Computed values

Calculations on Pt₂CuB (space group P3̄m1) with r²SCAN yield a formation enthalpy of -0.12 eV atom⁻¹.
In experiments on CdS (sphalerite, F-43m) at ambient pressure, the band gap is 2.4 eV. Calculations on CdS (space group P63mc) (at 3 GPa) with PBE0 yield a calculated band gap Eg of 2.95 eV.
Calculations on Sc3Zn2Ga (space group P-3m1) with PBEsol yield a V/N of 18.0 Å³ per atom.
Calculations on ordered HgS₀.₄Se₀.₂Te₀.₄ (space group C2/m) with HSE06 yield a near-Fermi-level density of states (DOS, window half-width ≈ 0.2 eV) of 0.264 states/eV per atom.
With TM, we obtain for CaYRh₄ (space group F4̄3m) a calculated band gap Eg of 0.00 eV.
With r²SCAN-L, we obtain for ScSeO (space group Cmce) a near-Fermi-level density of states (DOS, window half-width ≈ 0.4 eV) of 0.185 states/eV per atom.
As measured, ZrSi2 (Cmcm) has a = 3.72, b = 14.76, c = 3.67 Å (diffraction, on the paper's own axes) and a density of 4.88 g/cm³ (orthorhombic, theoretical density). With r²SCAN, we obtain for ZrSi2 (space group Cmcm) a unit cell dimension a of 3.688 Å, a b-axis lattice constant of 14.86 Å, a c-axis length of 3.666 Å, a ρ_calc of 4.870 g/cc and an average distance from each atom to its closest neighbor of 2.571 Å.
With r²SCAN, we obtain for Na2TlGaSe6 (space group Cm) a wavenumber of the lowest-lying optical phonon at the Brillouin zone centre (negative if imaginary) of -26.89 cm-1.
With r²SCAN, we obtain for ordered In₀.₄Al₀.₆N (space group R3m) (-1% biaxial strain parallel to (0001)) a V/N of 12.2 Å³ per atom.
In the lab, Hf3N4 (I-43d) shows a volume of 10.75 Å³/atom (diffraction). With HSE06, we obtain for Hf₃N₄ (space group R3̄m) a V/N of 12.0 Å³ per atom.
Calculations on HfZrGe2O8 (space group I-4m2) (-1.5% biaxial strain in the (100) plane) with PBEsol yield a V/N of 11.4 Å³ per atom.
With PET-MAD-S 1.6 (machine-learned potential), we obtain for Mg3Zn2Se5 (space group I-4m2) a C44 of 28.20 GPa, a polycrystalline Poisson's ratio ν (Hill average) of 0.320, a polycrystalline P-wave velocity of 4.486 km/s, a polycrystalline shear wave velocity of 2.310 km/s and a ΘD (elastic) of 263.9 K.
With r²SCAN, we obtain for Rb₂CuBi (space group Cmcm) a wavenumber of the lowest-lying optical phonon at the Brillouin zone centre (negative if imaginary) of 27.28 cm-1.
With r²SCAN, we obtain for PdLiIn₂ (space group Fm3̄m) a formation enthalpy of -0.52 eV atom⁻¹.
With PBEsol, we obtain for Sc₃C₂ (space group P3̄m1) (at a pressure of 10 GPa) a near-Fermi-level density of states (DOS, window half-width ≈ 0.2 eV) of 0.365 states/eV per atom.
Calculations on InGaPSb (space group P3m1) with HSE06 yield a V/N of 27.2 Å³ per atom.
Calculations on PtRhIn₂ (space group P4/mmm) with r²SCAN yield a ρ_calc of 12.86 g/cc, an average distance from each atom to its closest neighbor of 2.833 Å, a unit cell dimension a of 4.294 Å, a c-axis length of 3.696 Å and an average nearest-neighbor distance at the 8-coordinate Pt site of 2.833 Å.
Calculations on ordered Na₀.₇₅Li₀.₂₅Cl₀.₇₅Br₀.₂₅ (space group P4/mmm) with r²SCAN yield a formation enthalpy of -2.01 eV atom⁻¹.
Calculations on Cd₅PbSe₄Te₂ (space group P3m1) with PBEsol yield a formation enthalpy of -0.43 eV atom⁻¹.
Calculations on CaPt₃B (space group P4mm) (using the LaPt₃B cell parameters) with r²SCAN+D3(BJ)-ATM yield a near-Fermi-level density of states (DOS, window half-width ≈ 0.2 eV) of 0.343 states/eV per atom.
With PBEsol, we obtain for Nb₅Ru (space group P4/mmm) a near-Fermi-level density of states (DOS, window half-width ≈ 0.2 eV) of 0.780 states/eV per atom.
Calculations on ordered Sc₃Al₀.₅Ga₀.₅Si₂ (space group C2/m) (biaxially strained by +1.6% in the (001) plane, cell otherwise fixed) with HSE06 yield a calculated band gap Eg of 0.00 eV.
With r²SCAN, we obtain for LiIrBi₂O₆ (space group R3) (biaxially strained by -3.6% in the (112̄0) plane, cell otherwise fixed) a calculated band gap Eg of 0.00 eV.
Calculations on Mg₂Zn₃CdS₂Se₄ (space group P1) (-3% biaxial strain parallel to (100)) with PET-OMat-S (machine-learned potential) yield an E_strained − E_unstrained of 14.34 meV/atom and a mean in-plane stress σ∥ (positive = tensile) of -3.220 GPa.